Computed values

## Pd5In (space group P4/mmm), with the lattice vectors of Au5In
r2SCAN results
average DOS within approximately ±0.2 eV of the Fermi level: 1.107 states/eV per atom
free-carrier plasma energy averaged over all directions: 4.375 eV
basal-plane Drude plasma energy ħω_p: 4.221 eV
c-axis Drude plasma frequency: 4.667 eV
bulk resistivity × MFP, directional mean: 11.17 10⁻¹⁶ Ω m²
ρλ perpendicular to the c-axis: 10.33 10⁻¹⁶ Ω m²

## Mn2InP2 (space group Cmmm)
BEEF-vdW results
remark: not the ground state
average DOS within approximately ±0.2 eV of the Fermi level: 0.708 states/eV per atom
DOS spin polarization near EF: 26.80 %
largest local magnetic moment (spin contribution): 1.990 Bohr magnetons

## WZrTi2N4 (space group Pmm2)
HSE06 results
average DOS within approximately ±0.2 eV of the Fermi level: 0.315 states/eV per atom

## Hg2GeSiAs4 (space group I-42m), with the lattice vectors of Cd2GeSiAs4
BEEF-vdW results
average DOS within approximately ±0.2 eV of the Fermi level: 0.284 states/eV per atom

## YRuIrSi2 (space group I-4m2)
r2SCAN+SOC results
average DOS within approximately ±0.2 eV of the Fermi level: 0.309 states/eV per atom

## Ni3InAl2 (space group P4/mmm)
LDA (VWN) results
average DOS within approximately ±0.2 eV of the Fermi level: 0.367 states/eV per atom

## BaTa2P2 (space group I4/mmm), on the lattice of BaV2P2
r2SCAN+SOC results
average DOS within approximately ±0.2 eV of the Fermi level: 0.363 states/eV per atom

## HfIr (space group Pmma)
HSE06 results
average DOS within approximately ±0.2 eV of the Fermi level: 0.383 states/eV per atom
⟨vF⟩: 6.323 10⁵ m/s

## AlNi2 (space group I4/mmm)
HSE06 results
average DOS within approximately ±0.2 eV of the Fermi level: 0.399 states/eV per atom
⟨vF⟩: 5.966 10⁵ m/s

## FeAu3 (space group Pmmn)
PBEsol results
average DOS within approximately ±0.2 eV of the Fermi level: 0.809 states/eV per atom
DOS spin polarization near EF: -62.63 %
polycrystalline shear modulus in the Voigt-Reuss-Hill approximation: 38.93 GPa
E_VRH: 108.6 GPa
largest local magnetic moment (spin contribution): 3.167 Bohr magnetons
νH: 0.395
measured: FeAu3 (alloy, Fm-3m): ordered moment 3 μB (for Fe, SQUID magnetometry)

## Ti3BC3 (space group P4/mmm)
HISS results
average DOS within approximately ±0.2 eV of the Fermi level: 0.168 states/eV per atom
polycrystalline shear modulus in the Voigt-Reuss-Hill approximation: 191.7 GPa
E_VRH: 459.6 GPa
second-order elastic constant C11: 508.0 GPa
second-order elastic constant C12: 121.4 GPa
second-order elastic constant C13: 96.47 GPa

## TiPdGe (space group P-62m), +2.4% (0001) biaxial strain
LDA results
average DOS within approximately ±0.2 eV of the Fermi level: 0.441 states/eV per atom
E(ε) − E(0): 7.997 meV atom⁻¹
mean biaxial stress (tension positive): 3.525 GPa

## YHf2N3 (space group I4/mmm)
optB88-vdW results
average DOS within approximately ±0.2 eV of the Fermi level: 0.238 states/eV per atom

## In5N3Sb2 (space group R-3m)
LDA results
average DOS within approximately ±0.2 eV of the Fermi level: 0.312 states/eV per atom

## Co2MnNiB2 (space group Fmm2)
HSE06 results
average DOS within approximately ±0.2 eV of the Fermi level: 0.141 states/eV per atom
DOS spin polarization near EF: 63.46 %
largest local magnetic moment (spin contribution): 3.631 Bohr magnetons

## ReFePd (space group P3m1), on the lattice of ReFeNi
PBEsol results
average DOS within approximately ±0.2 eV of the Fermi level: 0.890 states/eV per atom
⟨vF⟩: 4.118 10⁵ m/s

## Ti2InAlC (space group P4/mmm)
rMS-RPBEl results
average DOS within approximately ±0.2 eV of the Fermi level: 0.720 states/eV per atom

## Zr2AuCu (space group Pmm2)
HSE12s+SOC results
average DOS within approximately ±0.2 eV of the Fermi level: 0.930 states/eV per atom
⟨vF⟩: 2.909 10⁵ m/s

## CuGeAsSe (space group R3m)
HSE06 results
average DOS within approximately ±0.2 eV of the Fermi level: 0.032 states/eV per atom

## InCuSn (space group F-43m)
WC results
average DOS within approximately ±0.2 eV of the Fermi level: 0.368 states/eV per atom
⟨vF⟩: 11.59 10⁵ m/s

## MgCuAl (space group Imma)
r2SCAN results
average DOS within approximately ±0.2 eV of the Fermi level: 0.209 states/eV per atom

## Ca2Al3Ge (space group P-6m2)
TASK results
average DOS within approximately ±0.2 eV of the Fermi level: 0.343 states/eV per atom

## VWSe3Te (space group P3m1), with the lattice vectors of NbWSe3Te
PBEsol+SOC results
average DOS within approximately ±0.2 eV of the Fermi level: 0.239 states/eV per atom
largest local magnetic moment (spin contribution): 0.819 Bohr magnetons
largest absolute orbital contribution to an atom's magnetic moment: 0.006 Bohr magnetons

## IrAl5 (space group Pmmm)
HSE06 results
average DOS within approximately ±0.2 eV of the Fermi level: 0.314 states/eV per atom